Calculated properties

Q: What does PET-OMat-S (machine-learned potential) give for Fe2Ir [C2/m]?
A: The volume per atom is 12.7 Å³ per atom.

Task: estimate the PET-OMAD-S (machine-learned potential) result for NbMoSi [Pnma] (at 10 gigapascals).
Answer: volume per atom 14.6 Å³ per atom

Task: estimate the PET-OMAD-S+D3(BJ) (machine-learned potential) result for C31H16Br2N9 [P-1].
Answer: volume per atom 11.6 Å³ per atom
As measured, it has a volume of 12.22 Å³/atom (293 K, diffraction).

Q: What does EAM (force field) give for Ag2Cu4Pt [Imm2]?
A: The volume per atom is 13.9 Å³ per atom.

Q: What does HSE give for Sr2FeO3H [Immm]?
A: The volume per atom is 13.2 Å³ per atom.

Q: What does rVV10 give for C7H4Cl2O [P2_1] (+1.5% equibiaxial strain in (001))?
A: The volume per atom is 12.3 Å³ per atom.
As measured, unstrained C7H4Cl2O (P21) has a volume of 12.56 Å³/atom (120 K, diffraction).

Task: estimate the MACE-MPA-0 (machine-learned potential) result for K2Ag [P6/mmm].
Answer: volume per atom 40.5 Å³ per atom

Q: What does GGA-PBEsol give for Sc2CoGa2 [Amm2]?
A: The volume per atom is 16.6 Å³ per atom.

Q: What does SOGGA11-X give for InAl5As3Sb3 [P3m1]?
A: The volume per atom is 27.2 Å³ per atom.

Q: What does r²SCAN give for AuSbSn [R-3m] (remark: doubtful: it relaxed to a cell whose proportions differ from the given one's by over 8%)?
A: The volume per atom is 27.1 Å³ per atom.

Q: What does rSCAN give for ZnBiP [P3m1]?
A: The volume per atom is 21.4 Å³ per atom.

Q: What does SCAN+rVV10 give for RuIn2 [P4/mmm]?
A: The volume per atom is 20.7 Å³ per atom.